DFT results

- ZnAg2O2 (P21/c, no. 14): MACE-MPA-0 (machine-learned potential) (remark: without LO-TO splitting) highest optical phonon frequency at Γ 544 1/cm
- CdGeNSb (P3m1, no. 156), on the lattice of CdTiNSb: PBE (remark: without LO-TO splitting) highest optical phonon frequency at Γ 636 1/cm
- MnMgSSe (Pmm2, no. 25): PET-OMat-S (machine-learned potential) (remark: not the ground state; without LO-TO splitting) highest optical phonon frequency at Γ 311 1/cm
- Al6N5P (Cm): MACE-MPA-0 (machine-learned potential) (remark: without LO-TO splitting) highest optical phonon frequency at Γ 746 1/cm
- NbCsSe3 (Pm-3m, no. 221): SevenNet-0 (machine-learned potential) (remark: without LO-TO splitting) highest optical phonon frequency at Γ 115 1/cm
- NbLiO3 (P4mm, no. 99), +2.25% shear strain between [001] and [110]: MACE-MPA-0 (machine-learned potential) (remark: without LO-TO splitting) highest optical phonon frequency at Γ 738 1/cm [observed: unstrained NbLiO3 (R-3): highest zone-centre phonon = 738 cm⁻¹ (powder, Raman scattering)]
- ZrVN2 (P-6m2): PBE (remark: without LO-TO splitting) highest optical phonon frequency at Γ 648 1/cm
- Hg4SeTe3 (I-42m, no. 121): Stillinger-Weber (force field) (remark: without LO-TO splitting) highest optical phonon frequency at Γ 200 1/cm
- SnMgNa2 (P63/mmc, no. 194): BLYP (remark: without LO-TO splitting) highest optical phonon frequency at Γ 247 1/cm
- Ag2SeP (R-3m, no. 166): PET-OMat-S (machine-learned potential) (remark: without LO-TO splitting) highest optical phonon frequency at Γ 208 1/cm
- rutile GeO2, +2% biaxial strain in the (100) plane: PBE (remark: without LO-TO splitting) highest optical phonon frequency at Γ 763 1/cm [observed: unstrained GeO2 (rutile, P42/mnm): highest zone-centre phonon = 870 cm⁻¹ (B2g Raman)]
- OsMnTi2 (Fm-3m, no. 225), at 1.5 GPa: SevenNet-0 (machine-learned potential) (remark: without LO-TO splitting) highest optical phonon frequency at Γ 242 1/cm